Dy3NiGaS7 (P63): calculated and measured properties

Lattice constant c: lab: 6.078 Å (powder XRD) | calculated: PBE 6.173 Å
Lattice constant a: lab: 9.523 Å (powder XRD) | calculated: PBE 9.558 Å